[r2SCAN+D3(BJ)] monoclinic ordered MoSe1.6Te0.4 (Cm): lattice constant a = 13.47 Å, lattice constant b = 3.351 Å, lattice constant c = 15.10 Å, density = 7.012 g/cm³, mean distance to the nearest neighbour = 2.547 Å, β of the conventional cell = 108.2 °
[r2SCAN meta-GGA] cubic AgBC4N4 (P-43m), Mo substituting for Ag (Mo_Ag), 1/4 substitution: lattice constant a = 5.668 Å, mean distance from the doped site to its 4 nearest neighbours = 1.979 Å, change in volume per atom = -3.905 %
[r2SCAN meta-GGA] monoclinic ordered InAs0.2Sb0.8 (Cm): lattice constant a = 15.16 Å, lattice constant b = 4.585 Å, lattice constant c = 11.20 Å
[DFT (PBEsol)] tetragonal Ir2ErSi2 (I4/mmm), Rh substituting for Ir (Rh_Ir), 10% Rh-doped: lattice constant a = 4.036 Å, lattice constant c = 9.905 Å, mean distance from the doped site to its 4 nearest neighbours = 2.378 Å, change in volume per atom = -0.120 %
[r2SCAN meta-GGA] arsenopyrite-type IrN2, C substituting for N (C_N) (site 2 of 2), 1/24 substitution: lattice constant a = 4.850 Å, lattice constant b = 4.903 Å, lattice constant c = 4.887 Å, mean distance from the doped site to its nearest neighbour = 1.396 Å, change in volume per atom = 0.219 %
[r2SCAN meta-GGA] alpha-Zn3P2 (P42/nmc), Te substituting for P (site 1 of 3), 1 in 16: lattice constant a = 8.098 Å, lattice constant c = 11.39 Å, mean distance from the doped site to its 4 nearest neighbours = 2.649 Å, change in volume per atom = 2.156 %
[r2SCAN meta-GGA] hexagonal Sn3Hf5 (P6_3/mcm): lattice constant a = 8.403 Å, lattice constant c = 5.713 Å; vs experiment: a = 8.376, c = 5.737 Å (diffraction)
[r2SCAN meta-GGA] triclinic WCuO4 (P-1), Bi substituting for Cu (Bi_Cu), 1/4 substitution (remark: not the ground state): lattice constant a = 4.940 Å, lattice constant b = 4.958 Å, lattice constant c = 5.961 Å, mean distance from the doped site to its 4 nearest neighbours = 2.252 Å, change in volume per atom = 8.083 %
[r2SCAN+rVV10] 2H-WTe2, As substituting for Te (As_Te), 1/16 substitution: lattice constant a = 3.542 Å, lattice constant c = 13.99 Å, mean distance from the doped site to its 3 nearest neighbours = 2.524 Å, change in volume per atom = -1.966 %
[r2SCAN meta-GGA] trigonal Mg6Ba2Ge3 (P31m), Si substituting for Ge (Si_Ge), 1/9 substitution: lattice constant a = 8.497 Å, lattice constant c = 4.624 Å, mean distance from the doped site to its 5 nearest neighbours = 2.782 Å, change in volume per atom = -0.144 %
[DFT (PBEsol)] hexagonal Zn3Cu2Y (P6/mmm), Gd substituting for Y (Gd_Y), 1/6 substitution: lattice constant a = 5.081 Å, lattice constant c = 4.122 Å, mean distance from the doped site to its 18 nearest neighbours = 3.163 Å, change in volume per atom = 0.190 %
[r2SCAN meta-GGA] triclinic Zr4CN3 (P-1), P substituting for C (P_C), 1/4 substitution: lattice constant a = 3.297 Å, lattice constant b = 7.366 Å, lattice constant c = 8.712 Å, mean distance from the doped site to its 6 nearest neighbours = 2.464 Å, change in volume per atom = 2.657 %
[DFT (PBEsol)] Fe3SnGe, (10-11) film, about 8 Å thick (on the ordered crystal's own axes): lattice constant a = 5.022 Å, lattice constant b = 13.51 Å, mean distance to the nearest neighbour = 2.447 Å, height between the outermost atoms = 7.458 Å
[r2SCAN meta-GGA] monoclinic CdAg4Ge2S7 (Cc), Pb substituting for Ge (Pb_Ge) (site 2 of 2), 1/4 substitution: lattice constant a = 17.75 Å, lattice constant b = 6.928 Å, lattice constant c = 10.63 Å, mean distance from the doped site to its 4 nearest neighbours = 2.534 Å, change in volume per atom = 2.805 %
[DFT (PBEsol)] CoCr2SSe3 (P1): lattice constant a = 3.400 Å, lattice constant b = 5.983 Å, lattice constant c = 6.330 Å
[DFT (PBEsol)] monoclinic PtCo5Ir2Ru2 (C2/m): lattice constant a = 8.417 Å, lattice constant b = 2.617 Å, lattice constant c = 11.41 Å, density = 14.49 g/cm³, mean distance to the nearest neighbour = 2.550 Å, β of the conventional cell = 101.0 °
[r2SCAN+D3(BJ)] orthorhombic AuI (Cmme), S substituting for I (S_I), 1/16 substitution: lattice constant a = 5.803 Å, lattice constant b = 6.196 Å, lattice constant c = 7.147 Å, mean distance from the doped site to its 2 nearest neighbours = 2.282 Å, change in volume per atom = -1.434 %
[r2SCAN meta-GGA] monoclinic SnAu9Ca2 (C2/m) (remark: doubtful: the cell's symmetry or starting geometry may have kept it from a lower structure): lattice constant a = 9.717 Å, lattice constant b = 5.615 Å, lattice constant c = 9.709 Å
[HSE06 hybrid DFT] tetragonal ordered BeSn0.5Ge0.5P2 (I-4): lattice constant a = 5.279 Å, lattice constant c = 10.62 Å
[r2SCAN meta-GGA] tetragonal Mo5VGe2 (P-4m2): lattice constant a = 4.924 Å, lattice constant c = 4.852 Å
[HSE06 hybrid DFT] trigonal HfZnN2 (P3m1): lattice constant a = 3.249 Å, lattice constant c = 5.296 Å, density = 9.326 g/cm³, mean distance to the nearest neighbour = 2.034 Å, shortest distance between two atoms = 1.939 Å
[r2SCAN meta-GGA] In2Ga6As5Sb3 (P3m1), Ge substituting for Sb (next to 1 Ga and 3 In), 1 in 9: lattice constant a = 4.162 Å, lattice constant c = 27.89 Å, mean distance from the doped site to its 4 nearest neighbours = 2.530 Å, change in volume per atom = -1.218 %
[HSE06 hybrid DFT] triclinic ordered Ba0.5Ca0.5RuO4 (P-1), N substituting for O (N_O) (4-fold site), 1/24 substitution: lattice constant a = 5.399 Å, lattice constant c = 22.61 Å, mean distance from the doped site to its nearest neighbour = 1.639 Å, change in volume per atom = 0.438 %
[r2SCAN meta-GGA] zinc-blende InSb (F-43m), Y substituting for In, 1 in 16: lattice constant a = 6.581 Å, mean distance from the doped site to its 4 nearest neighbours = 2.976 Å, change in volume per atom = 1.129 %